Calculations on Br (Pbcm) with r²SCAN+D3(BJ) yield a cell volume per atom of 31.4 A^3/atom. Experiment gives Br (Cmce) a volume of 31.89 Å³/atom (5 K, diffraction).
Calculations on sulfur dioxide (Aea2, orthorhombic) (+2% [010] uniaxial strain) with MACE-MPA-0+D3(BJ) (machine-learned potential) yield a cell volume per atom of 19.6 A^3/atom. In experiments on unstrained SO2 (Aea2), the volume is 18.45 Å³/atom (143 K, diffraction).